Simulation summary

formula	space group	system	experimental value	functional	remark	result
SnGeSSe	Pmmn	at 1 GPa	-	DFT-PBEsol	-	a-axis lattice constant 3.964 Å; b-axis length 5.623 Å; lattice parameter c 7.979 Å; density 5.646 g/cm3; mean nearest-neighbour distance 2.737 Å; smallest first-neighbour distance of selenium 2.799 Å
Hg₂MgS₃	Cc, no. 9	+1.2% uniaxial strain along [010]	-	DFT-HSE06	-	a-axis lattice constant 7.096 Å; b-axis length 12.51 Å; lattice parameter c 7.119 Å; density 5.805 g/cm3; mean nearest-neighbour distance 2.492 Å; smallest first-neighbour distance of mercury 2.562 Å
CdSnZn2Te4	C2/m	-	-	DFT-r2SCAN	-	a-axis lattice constant 14.07 Å; b-axis length 4.217 Å; lattice parameter c 7.260 Å; density 6.829 g/cm3; mean nearest-neighbour distance 2.916 Å; lattice angle β of the conventional cell 100.0 deg
Zn₂Ni₃CoSc₆	I4mm, no. 107	-	-	DFT-r2SCAN	-	a-axis lattice constant 4.504 Å; lattice parameter c 19.39 Å; density 5.366 g/cm3; mean nearest-neighbour distance 2.743 Å; smallest first-neighbour distance of zinc 2.854 Å; longest Zn–X distance (X = first-shell neighbor) 3.317 Å
Ba₂GeO₄ (barium orthogermanate)	I4/mmm, no. 139	+2% uniaxial strain along [001]	unstrained Ba2GeO4 (orthorhombic, Pnma): density = 5.71 g/cm³	DFT-HSE06	-	a-axis lattice constant 3.963 Å; lattice parameter c 13.30 Å; density 6.540 g/cm3; mean nearest-neighbour distance 2.150 Å; smallest first-neighbour distance of oxygen 1.874 Å; longest O–X distance (X = first-shell neighbor) 1.982 Å
ZnCdSeTe	P3m1, no. 156	-4.5% biaxial strain in the (0001) plane	-	DFT-HSE06	-	a-axis lattice constant 4.136 Å; lattice parameter c 14.72 Å; density 5.853 g/cm3; mean nearest-neighbour distance 2.566 Å; smallest first-neighbour distance of selenium 2.454 Å; longest Se–X distance (X = first-shell neighbor) 2.613 Å
Ni₂GeO₆	C2/m, no. 12	-	-	r²SCAN+rVV10	-	a-axis lattice constant 11.89 Å; b-axis length 2.807 Å; lattice parameter c 5.519 Å; density 5.259 g/cm3; mean nearest-neighbour distance 1.863 Å; lattice angle β of the conventional cell 101.4 deg
TiHfWO₆	P1, no. 1	-	-	DFT-PBEsol	doubtful	a-axis lattice constant 5.291 Å
InPSSe₃	P1, no. 1	-	-	DFT-r2SCAN	-	a-axis lattice constant 5.927 Å; b-axis length 6.010 Å; lattice parameter c 6.280 Å; density 4.109 g/cm3; mean nearest-neighbour distance 2.212 Å; average distance between each Se atom and its closest neighbour 2.215 Å
Sc4InGeC2	P-6m2	-	-	DFT-r2SCAN	-	a-axis lattice constant 3.333 Å; lattice parameter c 14.64 Å; density 4.614 g/cm3; mean nearest-neighbour distance 2.487 Å
CaSnTe2	P4/mmm	-	-	DFT-r2SCAN	-	a-axis lattice constant 4.520 Å; lattice parameter c 6.383 Å; density 5.272 g/cm3; mean nearest-neighbour distance 3.191 Å
Y4CS2	Cmmm	-	-	DFT-r2SCAN	-	a-axis lattice constant 7.735 Å; b-axis length 10.85 Å; lattice parameter c 3.786 Å; density 4.512 g/cm3; mean nearest-neighbour distance 2.569 Å
SnSSe	Cc, no. 9	-	-	DFT-r2SCAN	doubtful: two programs disagree under PBEsol	a-axis lattice constant 8.494 Å; b-axis length 8.549 Å
Ga₂Ru	Fddd, no. 70	+2% biaxial strain in the (100) plane	Ga2Ru (orthorhombic TiSi2 type, Fddd): a = 8.19, c = 8.712 Å (ceramic, powder XRD, on the paper's own axes)	DFT-r2SCAN	-	a-axis lattice constant 4.666 Å; b-axis length 8.350 Å; lattice parameter c 8.855 Å; density 9.261 g/cm3; mean nearest-neighbour distance 2.593 Å; smallest first-neighbour distance of ruthenium 2.593 Å
SiP (silicon phosphide)	R3̄m, no. 166	+2% biaxial strain in the (0001) plane	unstrained SiP (Cmc21): density = 2.4 g/cm³ (powder)	r²SCAN+D3(BJ)	-	a-axis lattice constant 3.587 Å; lattice parameter c 22.40 Å; density 2.358 g/cm3; mean nearest-neighbour distance 2.279 Å; smallest first-neighbour distance of phosphorus 2.279 Å; longest P–X distance (X = first-shell neighbor) 2.279 Å
V₂NbC	Cmcm, no. 63	-	-	DFT-r2SCAN	-	a-axis lattice constant 3.086 Å; b-axis length 8.872 Å; lattice parameter c 6.919 Å; density 7.250 g/cm3; mean nearest-neighbour distance 2.246 Å
GaCu₂AgS₄	I4̄2m, no. 121	-	-	DFT-r2SCAN	-	a-axis lattice constant 5.442 Å; lattice parameter c 10.39 Å; density 4.670 g/cm3; mean nearest-neighbour distance 2.298 Å
L12-ordered PtFe₃	-	+3% biaxial strain in the (111) plane	unstrained PtFe3 (Cu3Au type (L1_2), Pm-3m): a = 3.727 Å	DFT-r2SCAN	-	a-axis lattice constant 3.766 Å; density 11.32 g/cm3; mean nearest-neighbour distance 2.597 Å; smallest first-neighbour distance of iron 2.597 Å; longest Fe–X distance (X = first-shell neighbor) 2.727 Å; strain perpendicular to the (111) plane -4.477 %
Mg₂C₃ (magnesium sesquicarbide)	C2/m, no. 12	+3.6% uniaxial strain along [001]	Mg2C3 (C2/m): a = 4.831, b = 4.7 Å (synchrotron powder X-ray diffraction, on the paper's own axes); unstrained Mg2C3 (β, monoclinic, C2/m): density = 2.58 g/cm³	DFT-HSE06	-	a-axis lattice constant 4.729 Å; b-axis length 4.639 Å; lattice parameter c 5.189 Å; density 2.568 g/cm3; mean nearest-neighbour distance 1.693 Å; smallest first-neighbour distance of carbon 1.321 Å
tungstenite (tungsten disulfide)	P6₃/mmc, no. 194	+1% uniaxial strain along [11-20]	unstrained WS2 (C7, P63/mmc): a = 3.16, c = 12.3 Å; unstrained WS2 (hexagonal, P63/mmc): density = 7.5 g/cm³ (298 K)	r²SCAN+D3(BJ)	-	a-axis lattice constant 3.171 Å; lattice parameter c 12.38 Å; density 7.592 g/cm3; mean nearest-neighbour distance 2.402 Å; smallest first-neighbour distance of sulfur 2.402 Å; longest S–X distance (X = first-shell neighbor) 2.411 Å
A15 IrMo₃	-	-	a = 4.97 Å (experimental value quoted from ICSD 600761)	DFT-r2SCAN	-	a-axis lattice constant 4.974 Å; density 12.96 g/cm3; mean nearest-neighbour distance 2.560 Å; mean nearest-neighbour (NN) distance of iridium for a coordination number of 12 2.781 Å
ZnHgSe₂	Cm, no. 8	at 4 GPa	-	DFT-r2SCAN	-	a-axis lattice constant 13.56 Å; b-axis length 4.065 Å; lattice parameter c 7.159 Å; density 7.234 g/cm3; mean nearest-neighbour distance 2.456 Å
MoLaRa₂O₆	Fm3̄m, no. 225	-	-	DFT-r2SCAN	-	a-axis lattice constant 8.694 Å; density 7.912 g/cm3; mean nearest-neighbour distance 2.232 Å; smallest first-neighbour distance of oxygen 1.968 Å; longest O–X distance (X = first-shell neighbor) 1.968 Å
NbCa₂N₃	C2/c, no. 15	-	-	DFT-HSE06	-	a-axis lattice constant 10.33 Å; b-axis length 6.718 Å; lattice parameter c 5.929 Å; density 3.895 g/cm3; mean nearest-neighbour distance 2.091 Å; lattice angle β of the conventional cell 116.9 deg